DFT results

DFT-PBEsol gives W2Co3Ni3 intermetallic [R32, rhombohedral] a volume of 11.5 Å³/atom.
DFT-r2SCAN predicts that scandium nitride (Sc2N) [P6_3mc, hexagonal] has a volume of 16.1 Å³/atom.
DFT-PBEsol gives rutile WO2 [P4_2/mnm, tetragonal] a volume of 11.0 Å³/atom. As measured, WO2 (P21/c) has a volume of 11.09 Å³/atom (diffraction).
r2SCAN+D3(BJ) gives Sc4C2F3 [P-3m1, trigonal] a volume of 12.9 Å³/atom.
DFT-HSE06 predicts that Rb2K4AsBi [Amm2, orthorhombic] has a volume of 44.2 Å³/atom.
mBEEF gives HfTiAg10 intermetallic [I4/mmm, tetragonal] a volume of 17.6 Å³/atom.
PET-OMat-S (machine-learned potential) gives PtAuPdCu3 intermetallic [I4/mmm, tetragonal] a volume of 14.1 Å³/atom.
DFT-PBEsol predicts that Ag2InSe2S [Cc, monoclinic] has a volume of 25.2 Å³/atom.
MACE-MPA-0+D3(BJ) (machine-learned potential) predicts that potassium zinc phosphide (KZn4P3) [R-3m, rhombohedral] has a volume of 19.5 Å³/atom. Experiment gives it a volume of 20.19 Å³/atom (200 K, diffraction).
DFT-r2SCAN gives Zr3RuZn2 [P4/mmm] a volume of 18.0 Å³/atom.
DFT-PBEsol predicts that Cd2Zn8Se7STe2 [C2, monoclinic] has a volume of 24.2 Å³/atom.
AM05 gives scandium tantalum niobium oxide (Sc2TaNbO8) [Immm, orthorhombic] a volume of 11.8 Å³/atom.
DFT-r2SCAN gives yttrium scandium indium nitride (YSc2In2N5) [C2/m, monoclinic] a volume of 12.6 Å³/atom.
DFT-r2SCAN gives strontium lead tin oxide (Sr2PbSnO) [P4/mmm, tetragonal] a volume of 26.5 Å³/atom.
MACE-MPA-0 (machine-learned potential) predicts that Sr4Cd2Bi3Sb [Cm] has a volume of 34.9 Å³/atom.
PET-MAD-S 1.6 (machine-learned potential) gives B2AsP [Pmc2_1, orthorhombic] a volume of 12.7 Å³/atom.